Calculated properties

## tetragonal F₄In₂Sn (I4/mmm), same cell size and shape as In₂PbF₄
HSEsol+SOC results
remark: doubtful: a control may not isolate what it is meant to, or may not be quite as described
computed electronic band gap: 1.80 eV

## rhombohedral S₅SnSr₄ (R-3m)
PET-MAD-S 1.6 (machine-learned potential) results
bulk modulus B_0: 52 GPa

## cubic BP, shear strain of +4.5% between the [110] and [001] directions
GFN1-xTB (tight binding) results
remark: without LO-TO splitting
highest Γ-point phonon frequency: 805 1/cm
experiment: unstrained BP (zinc blende, F-43m): highest zone-centre phonon = 794 cm⁻¹ (300 K, Raman scattering)

## tetragonal Ag₂Au₄CdZn (I4/mmm)
rev-vdW-DF2 results
remark: doubtful: it includes the strain energy of another functional's geometry
E_f: -0.11 eV/atom